| formula | symmetry | system | lab value | theory | remark | ω_max(Γ) [cm-1] |
|---|---|---|---|---|---|---|
| SrZn2F6 | P-31m | -1% uniaxial strain along [1-100] | - | PBEsol | without LO-TO splitting | 440 |
| Ca2PdCuP2 | P-6m2 | - | - | MACE-MPA-0 (machine-learned potential) | without LO-TO splitting | 284 |
| F6 Li1 Ru1 | P312, no. 149 | (0001) in-plane biaxial strain of +1.2% | - | r²SCAN | without LO-TO splitting | 652 |
| In3 Pd1 Pt2 Zn3 Zr3 | Imm2, no. 44 | - | - | r²SCAN | without LO-TO splitting | 204 |
| Pb3CdS2Se2 | R3m | +2.4% shear strain between [11-20] and [1-100] | - | HSE06 | without LO-TO splitting | 236 |
| In5 N3 P2 | R-3m, no. 166 | - | - | PBEsol | without LO-TO splitting | 425 |
| TiNbPd4 | Pmmm | - | - | PET-OMAD-S (machine-learned potential) | without LO-TO splitting | 223 |
| As1 B2 N1 | P-4m2, no. 115 | - | - | PBEsol | without LO-TO splitting | 837 |
| Ba4 C2 Cu1 Li1 O10 | I-42m, no. 121 | - | - | HSE06 | without LO-TO splitting | 1500 |
| Pt8 W1 | I4/mmm, no. 139 | - | - | GFN1-xTB (tight binding) | without LO-TO splitting | 150 |
| Li3Al | Fm-3m | - | - | MACE-MPA-0 (machine-learned potential) | without LO-TO splitting | 395 |
| Nb1 Pd5 Zn1 | P4/mmm, no. 123 | - | - | PET-OMat-S (machine-learned potential) | without LO-TO splitting | 232 |
| mercury(I) iodide | I4/mmm, no. 139 | - | highest zone-centre phonon = 194 cm⁻¹ (Raman and infrared spectroscopy) | r²SCAN+D3(BJ) | without LO-TO splitting | 185 |
| ZrTi2NbGe2 | P4mm | - | - | PET-OMat-S (machine-learned potential) | without LO-TO splitting | 328 |
| CoSb2-type iridium dinitride | - | - | - | HSE06 | without LO-TO splitting | 973 |
| BaSe2S | P-421m | - | - | r²SCAN | without LO-TO splitting | 365 |